Simulation summary

Hf3ZrO8 [P-4m2] (-1.5% biaxial strain in the (100) plane) was studied in PET-MAD-S 1.6+D3(BJ) (machine-learned potential), where its volume per atom equals 11 Å^3/atom.
TlScF₆ [R3̄, rhombohedral] (+2.4% uniaxial strain along [0001]) was studied in HSE06, where its calculated band gap E_g equals 6.1 eV.
SrMg2P2 [P-3m1] was studied in HSE06, where its calculated minimum direct energy gap equals 2.995 eV.
Within PET-OMat-S (machine-learned potential), PbGe₅Si₂ [Pmm2, orthorhombic] (remark: without LO-TO splitting) is found to have a highest optical phonon frequency at Γ of 370 cm-1.
KCuSe [P6₃/mmc, hexagonal] was studied in HSE06, where its calculated minimum direct energy gap equals 1.324 eV.
InAlBP₃ [Cm, monoclinic] was studied in r2SCAN, where its volume per atom equals 19 Å^3/atom.
Within GAM, Lu2In [P63/mmc] is found to have a density of electronic states g(E) within roughly 0.2 eV on either side of the Fermi level of 0.993 states/eV per atom.
Within r2SCAN, WC-type ZrTe (+1.5% uniaxial strain along [11-20]) is found to have a minimum optical phonon frequency ω_min at the Γ point (imaginary modes negative) of 196.7 cm-1.
Within GW (G0W0 from r2SCAN), InGaAl₄P₆ [P3m1, trigonal] is found to have a calculated minimum direct energy gap of 2.331 eV.
MgZn₂O₃ [I4̄m2, tetragonal] (-1% biaxial strain in the (001) plane) was studied in rigid-ion Morse (force field), where its volume per atom equals 12 Å^3/atom.
Bi₂Se₃ [R3̄c, rhombohedral] was studied in HSE06, where its calculated minimum direct energy gap equals 1.534 eV. In the lab, Bi2Se3 (tetradymite type, R-3m) shows a band gap of 0.28 eV.
Within PBEsol+D3, zinc blende HgSe [F4̄3m, cubic] (-2% biaxial strain in the (110) plane) (remark: without LO-TO splitting) is found to have a highest optical phonon frequency at Γ of 147 cm-1. When unstrained HgSe (F-43m) is measured, the highest zone-centre phonon is 132 cm⁻¹ (far-infrared reflectivity).
Within PBEsol, NaMoCl₆ [R3̄, rhombohedral] is found to have a B_0 of 13 GPa.
Within PET-OMAD-S (machine-learned potential), ordered SrGaAlTe₀.₅S₃.₅ [Cm, monoclinic] (+1.2% uniaxial strain along [100]) is found to have a strain energy of 0.492 meV/atom and a uniaxial stress (+ tensile, − compressive) of 0.551 GPa.
Ti₂WIn [P4/mmm, tetragonal] (+3% uniaxial strain along [110], other dimensions held) was studied in r2SCAN, where its density of electronic states g(E) within roughly 0.2 eV on either side of the Fermi level equals 0.599 states/eV per atom, its mean Fermi speed equals 3.496 10⁵ m/s, its strain energy equals 12.41 meV/atom and its uniaxial stress (+ tensile, − compressive) equals 7.313 GPa.
CdNb₂O₆ [C2/m, monoclinic] was studied in RS-DDH, where its calculated minimum direct energy gap equals 5.459 eV.
Within LDA, AgAu [Pmma, orthorhombic] is found to have a volume per atom of 16 Å^3/atom.
Within r2SCAN+D3(BJ), Rh₃P₃I₅Cl [P31m, trigonal] is found to have a volumetric mass density of 5.969 g cm⁻³, an avg. NN distance r_NN of 2.450 angstrom, a lattice constant a of 6.389 angstrom, a cell length c of 8.432 angstrom, an average nearest-neighbor distance for chlorine atoms of 2.580 angstrom and an average nearest-neighbor distance for iodine atoms of 2.553 angstrom.
h-BN (at 6 GPa) was studied in r2SCAN+rVV10, where its volume per atom equals 8 Å^3/atom. In the lab, BN (P63/mmc) at ambient pressure shows a volume of 9.04 Å³/atom (diffraction).
Within r2SCAN, ordered Na₀.₈Li₀.₂I [Immm, orthorhombic] is found to have a directional harmonic mean hole mass ⟨1/m_h*⟩⁻¹ of 0.822 m_0.
Within PBEsol, InGaTe [P3m1, trigonal] (+2% uniaxial strain along [0001], other dimensions held) (remark: without LO-TO splitting) is found to have a highest optical phonon frequency at Γ of 137 cm-1.
BaAl₂S₄ [I422, tetragonal] was studied in PBEsol (remark: without LO-TO splitting), where its highest optical phonon frequency at Γ equals 507 cm-1.
CaBi2SnO6 [R3] was studied in MACE-MPA-0 (machine-learned potential), where its formation energy from the elements equals -1.9 eV atom⁻¹.
Within PBEsol, BaZn [R3̄m, rhombohedral] is found to have a ρ × λ parallel to the c axis of 68.89 10⁻¹⁶ Ω m² and a total energy with respect to the CsCl structure type of -34.55 meV/atom.
Zr₂PdPtCu₂In₂ [P4̄m2, tetragonal] was studied in HSE12s, where its volume per atom equals 17 Å^3/atom.
Sc₂Au₃Zn [P3̄m1, trigonal] was studied in r2SCAN+SOC, where its formation energy from the elements equals -0.7 eV atom⁻¹.
SrGaAlS₄ [P4/nbm, tetragonal] was studied in HSE06, where its lattice constant a equals 7.491 angstrom, its cell length c equals 5.957 angstrom, its volumetric mass density equals 3.105 g cm⁻³ and its avg. NN distance r_NN equals 2.388 angstrom.
Within AM05, TaNb2Mo3 [P4/mmm] is found to have a density of electronic states g(E) within roughly 0.4 eV on either side of the Fermi level of 0.712 states/eV per atom.
Within EAM (force field), CoNiCuAl2 [P3m1] (+1.5% shear strain between [0001] and [1-100]) is found to have a minimum optical phonon frequency ω_min at the Γ point (imaginary modes negative) of 112.7 cm-1.
Within PBEsol, Sr₂OIBr [Ima2, orthorhombic] (+1.5% biaxial strain in the (100) plane) is found to have a static dielectric constant of 12.
LuCuO2 [R-3m] (+1% biaxial strain in the (10-10) plane) was studied in HSE06, where its lattice constant a equals 3.434 angstrom, its cell length c equals 17.30 angstrom, its volumetric mass density equals 7.559 g cm⁻³, its avg. NN distance r_NN equals 1.938 angstrom, its minimum first-shell distance around Cu equals 1.837 angstrom and its maximum distance from Cu to its first-shell neighbors equals 1.837 angstrom.
Ti4IrPt3Ge4 [P-43m] was studied in r2SCAN, where its volume per atom equals 18 Å^3/atom.